DFT results

Q: What does HSE06@PBE give for trigonal W₄SSe₇ [P3m1, trigonal] (+1.2% uniaxial strain parallel to [11̄00])?
A: The computed minimum direct band gap is 1.507 eV.

Task: estimate the HSE06@PBE result for beta-quartz SiO₂ (+2.4% uniaxial strain parallel to [11̄00]).
Answer: computed minimum direct band gap 7.578 eV
In experiments on unstrained SiO2 (P42/mnm), the optical gap is 8.75 eV (single crystal, 290 K, optical absorption threshold).

Q: What does PBE give for Ga5InAs6 [Pmm2]?
A: The computed minimum direct band gap is 0.243 eV.

Task: estimate the GLLB-SC result for tetragonal SnSi₄Ge₅ [I4̄, tetragonal].
Answer: computed minimum direct band gap 1.593 eV